First-principles data

Formula	Symmetry	observed	Theory	Average volume per atom [Å³ per atom]
Cr1 N33 O15 Zr31	P1, No. 1	-	r²SCAN	13.0
Y8Al3N6	P-3m1	-	r²SCAN	16.7
Ba1 Cd1 O14 Ta3 Tl3	R-3m, No. 166	-	r²SCAN+rVV10	13.4
Sc6Ta2C7	Fm-3m	-	r²SCAN	12.8
Pd29 Se4	P4mm, No. 99	-	DFT-LDA	15.6
In1 N7 Y7	P4/mmm, No. 123	-	r²SCAN	15.5
N5 Sb3 Sc6	P-3m1, No. 164	-	r²SCAN	15.4
MgB2C2	Pbcn	-	GGA-PBEsol	9.4
Ag2BiCuAl4O12	Immm	-	HSE	9.6
Ba2 Br2 H5 K1 Na2	I4/mmm, No. 139	-	r²SCAN	21.9
Gd4 Hf2 Ni1 O12	P-1, No. 2	-	r²SCAN	12.7
Co1 Sc1 Si2	P63/mmc, No. 194	-	r²SCAN	14.2
Al6 Mg4 O12 Te1	I-43m, No. 217	-	HSEsol	14.1
GdAs23Te12Se24	Cm	-	r²SCAN+D3	26.0
Mg9 Si2 Te12	P-31m, No. 162	-	r²SCAN+rVV10	27.7
O6 Sc1 Ti8	P-3m1, No. 164	-	r²SCAN	11.4
N3 Ti2 Zr2	C2/m, No. 12	-	r²SCAN	12.3
AsS3	I213	-	r²SCAN+rVV10	25.1
MoB (molybdenum monoboride)	Pnma, No. 62	MoB (I41/amd): volume 10.23 Å³/atom (diffraction)	r²SCAN	10.3
Hf3 O8 Zr1	P-1, No. 2	-	r²SCAN	11.6
Cu5 O6	P-1, No. 2	-	r²SCAN+U+rVV10	9.8
B24 Nb10 Ti1 V1	P-3m1, No. 164	-	r²SCAN	9.1
PtTi5O12	Pnc2	-	r²SCAN+U	10.3
Al2 Pt1 Se4	P-3m1, No. 164	-	rev-vdW-DF2	23.9